DFT results

FeLa$_{2}$O$_{4}$ in Fmmm; r²SCAN (remark: not the ground state); net magnetic moment μ 0.00 μB per atom
double perovskite CoIrLa$_{2}$O$_{6}$; r²SCAN; net magnetic moment μ 0.40 μB per atom
B2 FeRh; GGA-PBE; net magnetic moment μ 2.11 μB per atom [measured: saturation moment per atom = 1.85 μB (CsCl-type, polycrystal, 52.0 at.% Rh; high-temperature ferromagnetic phase, extrapolated to 0 K, magnetization)]
CoHf$_{2}$O$_{5}$ in Cmcm; r²SCAN; net magnetic moment μ 0.38 μB per atom
V7WCN5 in Amm2, at the lattice parameters of Nb7WCN5; r²SCAN (remark: doubtful); net magnetic moment μ 0.06 μB per atom
HfTe$_{4}$V in P2/m; rev-vdW-DF2; net magnetic moment μ 0.23 μB per atom
Zn2TiMnO6 in P4/mmm; LDA (remark: not the ground state); net magnetic moment μ 0.30 μB per atom
CoFe$_{2}$MnNi$_{8}$ in Pmm2, +1.6% equibiaxial strain in (010); GGA-PBEsol; net magnetic moment μ 1.32 μB per atom
CaFe$_{2}$HfO$_{6}$ in R32, at 6 GPa; GGA-PBE; net magnetic moment μ 0.50 μB per atom
VWSe4 in Cmmm; GGA-PBE; net magnetic moment μ 0.07 μB per atom
BaFe2TiO6 in R3, on the lattice of BaFe2HfO6; GGA-PBE; net magnetic moment μ 0.00 μB per atom
IrLi$_{2}$O$_{3}$ in C2/m, uniaxial [001] strain of +1%; vdW-DF-cx; net magnetic moment μ 0.17 μB per atom
Cs3Ni2O4 in F222; r²SCAN; net magnetic moment μ 0.03 μB per atom
FO$_{2}$V in P4/mmm, in the NbO$_{2}$F lattice; GGA-PBEsol; net magnetic moment μ 0.01 μB per atom
RhCo in R-3m; revTPSS; net magnetic moment μ 0.00 μB per atom
Na$_{4}$O$_{6}$TeV in P-1; PBE+U; net magnetic moment μ 0.00 μB per atom
B2 CoFe in Pm-3m, at 5 GPa; r²SCAN; net magnetic moment μ 2.38 μB per atom [measured: CoFe (Pm-3m) at ambient pressure: saturation moment per atom = 2.5 μB (0 K)]
LaO$_{7}$RbV$_{2}$ in P4/mmm; PBE+U; net magnetic moment μ 0.00 μB per atom
antiperovskite AlMn$_{3}$N; GGA-PBE; net magnetic moment μ 0.57 μB per atom
HfV in P-6m2, at 5 GPa; AM05; net magnetic moment μ 0.51 μB per atom
V4Ni4PbSi3 in P-43m; r²SCAN (remark: doubtful); net magnetic moment μ 0.33 μB per atom
FeCo2NiB2 in Fmm2; TPSS; net magnetic moment μ 0.77 μB per atom
GdPtSb in F-43m; GGA-PBE; net magnetic moment μ 2.33 μB per atom
Cu2MnHfF8 in I-4; PBE+U; net magnetic moment μ 0.42 μB per atom
S$_{2}$Se$_{2}$VW in P-3m1, in the WMoS$_{2}$Se$_{2}$ lattice; LDA; net magnetic moment μ 0.10 μB per atom
PtSe$_{6}$SnV in P3m1, -1% equibiaxial strain in (0001); rev-vdW-DF2; net magnetic moment μ 0.13 μB per atom
NbO$_{6}$Sr$_{2}$V in P4/mmm; PBE+U; net magnetic moment μ 0.20 μB per atom
L21 AlCrFe$_{2}$; GGA-PBEsol; net magnetic moment μ 0.24 μB per atom [measured: saturation moment per atom = 0.417 μB (L21, 4.2 K)]
Ni in Fm-3m; LAK; net magnetic moment μ 0.79 μB per atom [measured: saturation moment per atom = 0.62 μB (experimental value quoted from the CRC Handbook)]
Mn3Co9O16 in P-4m2; r²SCAN; net magnetic moment μ 0.07 μB per atom
CoMnNi$_{6}$ in Pmm2, uniaxial [010] strain of -1%; GGA-PBEsol; net magnetic moment μ 1.05 μB per atom
EuGe$_{2}$Zn$_{2}$ in P4/nmm, under +4.5% shear between [110] and [001]; GGA-PBE; net magnetic moment μ 1.38 μB per atom [measured: unstrained EuGe2Zn2 (I4/mmm): saturation moment per atom = 1.32 μB (powder, in a saturating field, 2 K, magnetization at 5.5 T)]